First-principles data

| Formula | Space group | Case | Functional | Remark | Result | experimental value |
|---|---|---|---|---|---|---|
| orthorhombic Ba3Ge2Si2 | Immm | pressurized to 4.5 GPa | DFT-PBEsol | - | atomic volume 26.0 Å³/atom | - |
| CaCuAs | P-6m2 | - | DFT-r2SCAN | - | ΔHf -0.91 eV/atom | - |
| EuAu | Cmcm | -0.8% biaxial strain in the (001) plane | DFT-PBEsol | - | lattice parameter a 3.988 angstrom; b lattice parameter 11.01 angstrom; length of lattice vector c 4.639 angstrom; D_calc 11.38 g/cc; mean nearest-neighbour distance 3.005 angstrom; shortest center-to-vertex distance in the Au coordination polyhedron 2.931 angstrom | - |
| urea (CH4N2O) | P-421m | at 1 GPa | HISS | - | computed minimum direct band gap 7.570 eV; orientationally averaged effective hole mass (harmonic average) 4.407 mₑ | CH4N2O (P-421m) at ambient pressure: optical gap 6.18 eV (optical data) |
| ZrPt2In | Pm-3m | - | DFT-r2SCAN | doubtful | energy relative to the Fm-3m ordering 43.47 meV atom⁻¹ | - |
| orthorhombic Pb2GeTe3 | Immm | - | SOGGA | - | computed minimum direct band gap 0.363 eV | - |
| cubic LiSrHfNbO6 | F-43m | - | DFT-PBEsol | - | ΔHf -2.98 eV/atom | - |
| tetragonal SrTaNO2 | P4mm | - | DFT-PBEsol | - | lowest zone-centre optic mode frequency (negative when imaginary) 103.9 cm⁻¹ | - |